Crystal & Symmetry & System & Theory & Remark & Result & measured \\
\hline
rhombohedral Sb & - & (0001) in-plane biaxial strain of -1.5% & DFT (PBE) & doubtful & D(E) averaged from about 0.2 eV below to about 0.2 eV above E$_{F}$ 0.106 states/eV per atom & - \\
RhTh & #63 & - & LAK & - & D(E) averaged from about 0.2 eV below to about 0.2 eV above E$_{F}$ 0.573 states/eV per atom; mean Fermi velocity ⟨v$_{F}$⟩ 5.973 10⁵ m/s & - \\
C$_{5}$Hf$_{2}$Nb$_{3}$ & #166 & - & r2SCAN meta-GGA & - & D(E) averaged from about 0.2 eV below to about 0.2 eV above E$_{F}$ 0.285 states/eV per atom & - \\
GePt$_{4}$V & #187 & - & r2SCAN meta-GGA & doubtful: the average over energy may be far from the value at the Fermi level itself, and can even change the other way & D(E) averaged from about 0.2 eV below to about 0.2 eV above E$_{F}$ 0.786 states/eV per atom & - \\
rock-salt HfN & #225 & - & DFT (PBE) & - & D(E) averaged from about 0.2 eV below to about 0.2 eV above E$_{F}$ 0.316 states/eV per atom; mean Fermi velocity ⟨v$_{F}$⟩ 10.58 10⁵ m/s & - \\
D022 NbPd$_{3}$ & #139 & - & SCAN & - & D(E) averaged from about 0.2 eV below to about 0.2 eV above E$_{F}$ 0.434 states/eV per atom; mean Fermi velocity ⟨v$_{F}$⟩ 4.825 10⁵ m/s & - \\
CoGe$_{2}$Ni$_{3}$Si$_{2}$ & #6 & uniaxial strain ∥ [001]: +1.5% & r2SCAN meta-GGA & - & D(E) averaged from about 0.2 eV below to about 0.2 eV above E$_{F}$ 0.285 states/eV per atom & - \\
InPd$_{2}$Sc & #225 & lattice fixed to that of ScAg$_{2}$In & DFT (PBE) & - & D(E) averaged from about 0.2 eV below to about 0.2 eV above E$_{F}$ 0.563 states/eV per atom; mean Fermi velocity ⟨v$_{F}$⟩ 6.183 10⁵ m/s; G$_{VRH}$ 27.52 GPa; Hill-averaged Young's modulus 73.22 GPa; C$_{11}$ 93.42 GPa; C$_{12}$ 61.15 GPa & - \\
CdHg$_{2}$Se$_{4}$Sn & #47 & lattice fixed to that of CdSnHg$_{2}$S$_{4}$ & WC & - & D(E) averaged from about 0.2 eV below to about 0.2 eV above E$_{F}$ 0.181 states/eV per atom & - \\
CdCu$_{2}$O$_{4}$Sn & #164 & (0001) in-plane biaxial strain of +1.5% & DFT (PBEsol) & doubtful: the average over energy may be far from the value at the Fermi level itself, and can even change the other way & D(E) averaged from about 0.2 eV below to about 0.2 eV above E$_{F}$ 0.439 states/eV per atom & - \\
ordered PtCoSi$_{0.5}$Ge$_{1.5}$ & #6 & - & DFT (PBEsol) & - & D(E) averaged from about 0.2 eV below to about 0.2 eV above E$_{F}$ 0.220 states/eV per atom & - \\
α-Ta2C & P-3m1 & - & DFT (PBE) & - & D(E) averaged from about 0.2 eV below to about 0.2 eV above E$_{F}$ 0.238 states/eV per atom & - \\
Zn4ZrN2As2 & P4/mmm & - & rev-vdW-DF2 & doubtful & D(E) averaged from about 0.2 eV below to about 0.2 eV above E$_{F}$ 0.124 states/eV per atom & - \\
Ag$_{2}$Al$_{2}$Au$_{3}$Cu$_{2}$ & #156 & pressurized to 1.5 GPa & DFT (PBEsol) & - & D(E) averaged from about 0.2 eV below to about 0.2 eV above E$_{F}$ 0.277 states/eV per atom & - \\
Cl$_{6}$CuGaK$_{2}$ & #225 & - & DFT (PBEsol) & doubtful & D(E) averaged from about 0.2 eV below to about 0.2 eV above E$_{F}$ 0.088 states/eV per atom & - \\
ordered Zr$_{0.2}$Ti$_{0.8}$N & #12 & uniaxial strain ∥ [010]: -1% & DFT (PBEsol) & - & D(E) averaged from about 0.2 eV below to about 0.2 eV above E$_{F}$ 0.399 states/eV per atom; energy relative to the unstrained structure 1.337 meV/atom; uniaxial stress (tension positive) -4.389 GPa & - \\
CoFeMnSn & #216 & - & DFT (PBEsol) & - & D(E) averaged from about 0.2 eV below to about 0.2 eV above E$_{F}$ 0.804 states/eV per atom; mean Fermi velocity ⟨v$_{F}$⟩ 1.631 10⁵ m/s; electron spin polarization in an energy window around E$_{F}$ 70.47 %; largest atomic spin magnetic moment 2.731 μB & - \\
TiTa2 & Fd-3m & - & WC & - & D(E) averaged from about 0.2 eV below to about 0.2 eV above E$_{F}$ 2.001 states/eV per atom; electron spin polarization in an energy window around E$_{F}$ -22.18 %; largest atomic spin magnetic moment 0.449 μB & - \\
ordered Hf$_{0.5}$Ti$_{0.5}$NbCN & #156 & uniaxial strain ∥ [11$\bar{2}$0]: +1% & MS2 & - & D(E) averaged from about 0.2 eV below to about 0.2 eV above E$_{F}$ 0.217 states/eV per atom & - \\
D019 Fe3Sn & P63/mmc & spins ferromagnetic & DFT (PBEsol) & - & D(E) averaged from about 0.2 eV below to about 0.2 eV above E$_{F}$ 0.658 states/eV per atom; electron spin polarization in an energy window around E$_{F}$ -1.19 %; largest atomic spin magnetic moment 2.291 μB & Fe3Sn (P63/mmc): ordered moment = 2.2 μB (for Fe, saturation magnetisation) \\
AsC$_{2}$ClMn$_{4}$ & #187 & - & LAK & - & D(E) averaged from about 0.2 eV below to about 0.2 eV above E$_{F}$ 0.470 states/eV per atom; electron spin polarization in an energy window around E$_{F}$ 21.07 %; largest atomic spin magnetic moment 3.410 μB & - \\
NbO$_{6}$Pb$_{2}$Sn & #123 & - & DFT (PBEsol) & - & D(E) averaged from about 0.2 eV below to about 0.2 eV above E$_{F}$ 0.392 states/eV per atom & - \\
YPbPS & P4/mmm & +1.2% biaxial strain in the (001) plane & r2SCAN meta-GGA & - & D(E) averaged from about 0.2 eV below to about 0.2 eV above E$_{F}$ 0.047 states/eV per atom; energy relative to the unstrained structure 4.133 meV/atom; mean biaxial stress (tension positive) 2.249 GPa & - \\
KScNb2O6 & P4/mmm & - & PW91 & - & D(E) averaged from about 0.2 eV below to about 0.2 eV above E$_{F}$ 0.513 states/eV per atom & - \\
AsAuBiF & #156 & lattice fixed to that of AuBiPF & PBE+D3(BJ) & doubtful: a control may not isolate what it is meant to, or may not be quite as described & D(E) averaged from about 0.2 eV below to about 0.2 eV above E$_{F}$ 0.616 states/eV per atom; mean Fermi velocity ⟨v$_{F}$⟩ 4.832 10⁵ m/s & - \\
Ag$_{2}$AlCo & #156 & pressurized to 2.5 GPa & BLYP & - & D(E) averaged from about 0.2 eV below to about 0.2 eV above E$_{F}$ 0.645 states/eV per atom; electron spin polarization in an energy window around E$_{F}$ -35.93 %; largest atomic spin magnetic moment 1.117 μB & - \\
Bi$_{4}$Cd$_{3}$Nb$_{2}$ & #215 & - & MS2 & - & D(E) averaged from about 0.2 eV below to about 0.2 eV above E$_{F}$ 0.802 states/eV per atom & - \\
C$_{3}$NbTa$_{2}$ & #71 & lattice fixed to that of Ta$_{2}$VC$_{3}$ & DFT (PBEsol) & - & D(E) averaged from about 0.2 eV below to about 0.2 eV above E$_{F}$ 0.292 states/eV per atom & - \\
Al$_{2}$PtTi & #225 & - & DFT-LDA & - & D(E) averaged from about 0.2 eV below to about 0.2 eV above E$_{F}$ 0.888 states/eV per atom; mean Fermi velocity ⟨v$_{F}$⟩ 2.445 10⁵ m/s; electron spin polarization in an energy window around E$_{F}$ 41.53 %; largest atomic spin magnetic moment 1.341 μB & - \\
HfN$_{3}$W$_{2}$ & #164 & - & DFT (PBE) & - & D(E) averaged from about 0.2 eV below to about 0.2 eV above E$_{F}$ 0.413 states/eV per atom & - \\
CoMnNiPd & #47 & (100) in-plane biaxial strain of -3% & r2SCAN meta-GGA & - & D(E) averaged from about 0.2 eV below to about 0.2 eV above E$_{F}$ 0.506 states/eV per atom; mean Fermi velocity ⟨v$_{F}$⟩ 4.831 10⁵ m/s; electron spin polarization in an energy window around E$_{F}$ -45.32 %; largest atomic spin magnetic moment 3.729 μB & - \\
InO$_{4}$Sb$_{3}$Se$_{2}$ & #38 & pressurized to 4 GPa & DFT (PBEsol) & - & D(E) averaged from about 0.2 eV below to about 0.2 eV above E$_{F}$ 0.082 states/eV per atom & - \\